Task: estimate the HSE06, on the structure from r²SCAN+U, of the electrons alone, at long wavelengths result for Fe2P2O7 (space group P-1).
Answer: birefringence magnitude 0.030 and refractive index n 1.730

Q: What does r²SCANh give for orthorhombic BaAg2SnS4 (space group I222)?
A: The computed direct gap Eg^dir is 1.99 eV, the computed Eg^SOC is 1.41 eV, the volumetric mass density is 4.91 g/cm^3 and the ΔE vs. competing phases is -53 meV atom⁻¹.
In experiments on it, the band gap is 1.88 eV (orthorhombic, single crystal) and the density is 5.003 g/cm³ (orthorhombic, single crystal, X-ray density).

Task: estimate the r2SCAN meta-GGA result for tetragonal Al2SiTe (space group I-42d).
Answer: modulus of rigidity 33 GPa and modulus of elasticity in tension 83 GPa

Q: What does r²SCAN with independent particles and HSE06's gap, where absorption reaches 1 per μm give for perovskite YCrO3 (remark: by direct transitions alone, 0.23 eV above the indirect gap)?
A: The E(α = 1 μm⁻¹) is 4.66 eV.

Q: What does r²SCAN+rVV10 give for monoclinic NaZn(SO4)F (space group C2/c)?
A: The formation energy is -2.00 eV/atom.

Q: What does strained cells' stresses (r²SCAN) give for Cu2InGaO4 (space group P-3m1)?
A: The longitudinal modulus used as AMSET input is 215 GPa.

Task: estimate the r2SCAN meta-GGA result for the (121) surface of CaSn2O4 (space group Imma).
Answer: surface energy γ 0.73 J m⁻²

Q: What does r²SCAN+rVV10 give for orthorhombic ordered CdTe0.75Se0.25(100) surface (space group Pmm2)?
A: The surface energy γ is 0.39 J m⁻².

Q: What does r²SCAN+rVV10 give for monoclinic MoTe2O7 (space group P21/c)?
A: The computed bandgap energy is 3.09 eV.

Task: estimate the G₀W₀@r²SCAN result for tetragonal Mg4CuIn (space group I422).
Answer: G0W0 electron lifetime at 2 eV 7.8 fs, electron IMFP at 2 eV (G0W0) 6.9 nm, electron IMFP at 5 eV (G0W0) 2.21 nm, τh at 2 eV (G₀W₀) 7.0 fs and G0W0 hole inelastic mean free path at 2 eV 5.2 nm

Task: estimate the r²SCAN+U result for orthorhombic LiNi2O4 (space group Imma) (remark: without scattering by spins).
Answer: r2SCAN+U phonon thermal conductivity in the a direction at 300 K from Boltzmann transport theory 23.15 W/(m K), κ_lat,b (300 K, BTE, r²SCAN+U) 29.13 W/(m K), κph ∥ c (300 K, BTE, r2SCAN with Hubbard U) 23.07 W/(m K), phonon thermal conductivity κph in the direction where it is highest, from the Boltzmann equation with r2SCAN+U at 300 K 29.13 W/(m K) and average κL at 300 K without isotope scattering (r2SCAN+U, phonon BTE) 25.85 W/(m K)

Q: What does r2SCAN meta-GGA give for rhombohedral K2Cd(CO3)2 (space group R-3m)?
A: The V/N is 13.3 Å^3/atom.

Task: estimate the optB86b-vdW result for 1T-HfSe2 (space group P-3m1).
Answer: volumetric mass density 7.49 g/cm^3 and ΔE vs. competing phases -164 meV atom⁻¹
Experiment gives it a density of 7.46 g/cm³.

Q: What does DFT-LDA give for Ca2La3N4 (space group C2/m)?
A: The B0 is 87 GPa.

Q: What does r2SCAN meta-GGA give for orthorhombic CaAgAs2 (space group Pnma)?
A: The V/N is 21.9 Å^3/atom.

Task: estimate the HSE06 hybrid DFT result for orthorhombic Y2MoTe3O12 (space group Pnma).
Answer: computed bandgap energy 4.09 eV

Q: What does HSE06 hybrid DFT give for NaInSi2O6 pyroxene?
A: The magnetic moment is 0.00 μ_B/atom.

Q: What does r2SCAN meta-GGA give for antiperovskite Mn3PdN (space group Pm-3m)?
A: The largest atom-resolved magnetic moment is 3.32 Bohr magnetons, the saturation magnetization is 0.00 T, the spin polarization ratio at the Fermi energy (absolute value) is 0.00 % and the energetic preference for ferromagnetism over the lowest-lying alternative ordering is -104 meV per magnetic atom.

Q: What does optB86b-vdW give for tetragonal BaSbSe2F (space group P4/nmm)?
A: The V/N is 26.0 Å^3/atom.
In the lab, BaSbSe2F (P-1) shows a volume of 26.88 Å³/atom (293 K, diffraction).

Q: What does r2SCAN meta-GGA give for the (20-21) surface of YPdIn (space group P-62m)?
A: The surface energy γ is 1.20 J m⁻².

Task: estimate the r2SCAN meta-GGA result for α-CdP2.
Answer: BTE-calculated LTC along the a axis at 300 K using r2SCAN 8.90 W/(m K), κ_lat,b (300 K, BTE, r2SCAN) 8.75 W/(m K), lattice contribution to the c-axis thermal conductivity at 300 K from Boltzmann transport theory at the r2SCAN level 10.04 W/(m K), mean free path above which phonons carry half of the heat at 300 K (Boltzmann transport, r²SCAN) 337.7 nm, r2SCAN-BTE orientationally averaged lattice thermal conductivity at 300 K in the isotopically pure limit 9.41 W/(m K) and four-phonon scattering fraction for heat-carrying modes at 300 K from the Boltzmann transport equation with r2SCAN 8.8 %
In the lab, CdP2 (P43212) shows a thermal conductivity of 15 W/(m K) (single crystal, 300 K).

Q: What does BSE on r²SCAN give for orthorhombic Y2ZrO5 (space group Pnma)?
A: The linear dichroism in O K-edge XAS is 1.77 Mb and the BSE core-exciton binding energy of the first O K-edge peak is 0.3 eV.

Q: What does r²SCAN+rVV10 give for orthorhombic Mg6GaGe2(110) surface (space group Immm)?
A: The surface energy γ is 0.80 J m⁻².

Task: estimate the Boltzmann equation in PBEsol result for cubic ordered Hg0.75Cd0.25Te (space group P-43m) (temperature: 300).
Answer: PBEsol-BTE average phonon linewidth normalized by frequency at 300 K 3.90 % and κC/(κP + κC) at T = 300 K (PBEsol phonon BTE) 5.84 %

Q: What does strained cells' levels (r²SCAN, without spin-orbit coupling) give for chalcopyrite ZnSnAs2?
A: The valence-band deformation potential is 1.8 eV.

Q: What does r2SCAN meta-GGA give for orthorhombic Ca2BN (space group Pnma)?
A: The formation energy is -0.66 eV/atom.

Task: estimate the linear response in r²SCAN result for rock-salt LaO (space group Fm-3m).
Answer: electron-phonon coupling constant λ (r2SCAN) 1.12
Experiment gives LaO (Fm-3m) an electron–phonon coupling constant of 0.68 (polycrystal, by McMillan's formula, McMillan equation).

Task: estimate the HSE06 hybrid DFT result for BiMg2InN4 (space group Pmn21).
Answer: computed direct gap Eg^dir 1.42 eV, volumetric mass density 6.13 g/cm^3 and ΔE vs. competing phases 302 meV atom⁻¹

Task: estimate the r2SCAN meta-GGA result for the (100) surface of TiNi6Cu (space group P4/mmm).
Answer: surface energy γ 2.47 J m⁻²

Task: estimate the r²SCAN+rVV10 result for rhombohedral Fe5Ir3 (space group R-3m).
Answer: formation energy -0.03 eV/atom

Task: estimate the r²SCAN+rVV10 result for the (221) surface of Y3AlS6 (space group Cmc21).
Answer: surface energy γ 0.76 J m⁻²

Q: What does the bands' velocities (r²SCAN, with PBEsol's spin-orbit correction) give for rhombohedral ordered Hf0.5Ti0.5N (space group R-3m)?
A: The plasma frequency ωp (r²SCAN, with any spin-orbit correction) is 7.05 eV.